Compound & Space group & System & Theory & Remark & Result & experimental value \\
\hline
Ga$_{3}$In$_{2}$AlP$_{6}$ & Cm & - & DFT (PBEsol) & - & formation energy -0.21 eV per atom & - \\
hexagonal GeO$_{2}$ & - & neutral Cu$_{\mathrm{i}}$ center, 27-atom simulation cell, Ge-rich chemical potentials & revPBE & doubtful: it includes the strain energy of another functional's geometry & formation energy 2.60 eV & - \\
ordered Al$_{0.625}$Ga$_{0.375}$Te$_{0.5}$Se$_{0.5}$ & - & neutral Vac$_{\mathrm{Se}}$ center (site 2 of 3) in a sheet, supercell of 32 atoms & DFT (PBEsol) & doubtful & ionization energy 5.14 eV & - \\
Ga$_{2}$InP$_{3}$ (11$\bar{2}$0) surface & P3m1 & 3.9 Å slab & PBEsol+D3 & - & electron affinity 3.77 eV & - \\
NbTaO$_{5}$ & P2/m & W$_{\mathrm{Nb}}$ center, 1/4 substitution & PET-OMAD-S (machine-learned potential) & - & substitution energy 1.82 eV & - \\
InGaBP3 & P3m1 & - & PET-OMat-S (machine-learned potential) & - & volume 19.4 Å³ per atom & - \\
TlCu$_{2}$Te$_{2}$ (101) surface & I4/mmm & 3.9 Å slab & DFT (PBE) & - & surface energy 0.18 J/m² & - \\
Bi$_{3}$Tl$_{2}$KS$_{6}$ & C2/m & - & MACE-MPA-0 (machine-learned potential) & - & transverse speed of sound in a polycrystal 1.769 km/s; elastic Debye temperature 193.4 K & - \\
InAu2Bi & P-6m2 & - & r2SCAN meta-GGA & - & density of states within about 0.4 eV of the Fermi level 0.354 states/eV per atom & - \\
Bi$_{2}$Te$_{3}$ & R$\bar{3}$m & 2D sheet, 2-layer & HSE06@PBE & - & theoretical band gap 0.83 eV & Bi2Te3 (rhombohedral tetradymite, R-3m): band gap 0.14 eV (film, 10 layers, 300 K, ARPES) \\
Si5GeSn4 & P1 & - & DFT-LDA & - & theoretical band gap 0.00 eV & - \\
GaAs & Cmc2$_{1}$ & neutral Vac$_{\mathrm{Ga}}$ center, (10$\bar{1}$0) biaxial strain ε = +1%, 32-atom cell, As-rich limit & DFT (PBE) & doubtful: it includes the strain energy of another functional's geometry & formation energy 2.07 eV & - \\
CdZnSSe & P3m1 & (11-20) surface, 4.1 Å film & PBE0@PBE & - & ionization energy 7.24 eV & - \\
V$_{2}$NbSi$_{6}$ (001) surface & C222 & 12.9 Å slab & DFT (PBE) & - & mean distance to the nearest neighbour 2.504 Å; distance between the film's outermost nuclei 10.96 Å; shortest distance between two atoms 2.446 Å & - \\
TaP$_{2}$ & I4/mmm & - & DFT (PBE) & - & density of states within about 0.4 eV of the Fermi level 0.386 states/eV per atom & - \\
ZnSiO3 & C2/m & - & DFT (PBEsol) & - & electron effective mass 0.33 electron masses & - \\